DFT results

Compound; Space group; measured; Method; Volume [Å³/atom]
Cs1 Mn1 P1; P4/nmm; volume 26.67 Å³/atom (diffraction); r²SCAN+rVV10; 26